DFT results

compound, symmetry, case, theory, remark, CBM effective mass [m0], observed
Zn3InGaO6, R3m, at 3 GPa, WC, -, 0.18, Zn3InGaO6 (R-3m) at ambient pressure: electron mass = 0.2 m_e (Seebeck coefficient against carrier density)
MgLa2SiO6, P4/mmm, -, r²SCAN, -, 0.57, -
GaB3N2P2, Pmm2, -, PBE+D3(BJ), -, 0.47, -
cubic potassium hexachlorotellurate, -, at 1 GPa, PBEsol, -, 0.47, -
SnZnTe2, -, "2D slab, -1.5% biaxial strain in its plane", PBE, -, 0.33, -
hafnium silicate, Cmmm, -, PBEsol+U, -, 0.52, -
Na3LiS4, P-3m1, -, vdW-DF-cx, -, 0.66, -
α-manganese sulfate, -, -, PBEsol, -, 1.74, -
rock-salt sodium hydride, -, "+2.4% uniaxial strain along [001], other dimensions held", PBEsol, -, 0.46, -
GaCrO3, R3c, -, PBE+U, -, 1.66, -
In4YSc3N8, P3m1, -, PBEsol, -, 0.19, -
bismuth oxychloride, P4/nmm, on the lattice of YOCl, PBE, -, 0.34, -
ZnSiO3, Ibam, -, GLLB-SC, -, 0.51, -
SnTi2SiO8, Cmm2, -, r2SCAN+rVV10, -, 1.74, -
ScGaAl2N4, Cm, at 10 GPa, PBE, -, 0.31, -
argutite (germanium dioxide), -, -, GLLB-SC, -, 0.26, -
LiAu7O4, C2/m, -, PBE, -, 1.83, -
InGa3Se2S2, P3m1, -, LDA, -, 0.11, -
Na4Br3Cl, Pm-3m, +2% biaxial strain in the (001) plane, PBEsol, -, 0.33, -
Mg2Mn4S5Se, P3m1, -, revPBE, doubtful, 2.50, -
TiSi3C4, P3m1, -3% uniaxial strain along [11-20], GFN1-xTB (tight binding), -, 1.43, -
BiSbTe3, Pnma, -, RPBE, -, 0.23, -
SnSiO4, F-43m, -, PBEsol, -, 0.47, -
SnHfO4, I41/a, -, PBE, -, 0.39, -
YSc3InN5, Imm2, -, PBE, -, 0.30, -
MgCo2O4, Pmmn, -, PBE, -, 1.06, -
Cd6SeSTe4, P3, -2.4% uniaxial strain along [1-100], LDA, doubtful: the gap is so narrow that the bands may be inverted, 0.05, -
CaCdZn2O4, Amm2, -1.5% biaxial strain in the (010) plane, vdW-DF-C09, -, 0.21, -
α-gallium phosphate, -, -0.5% uniaxial strain along [11-20], PBE, -, 0.52, -
orthorhombic germanium monosulfide, -, -, r2SCAN+rVV10, -, 0.30, -
Pb2Se2VO8Cl, P21, -, r²SCAN, doubtful, 1.90, -
monoclinic HfO2, P21/c, +2% uniaxial strain along [010], PBEsol, -, 1.12, -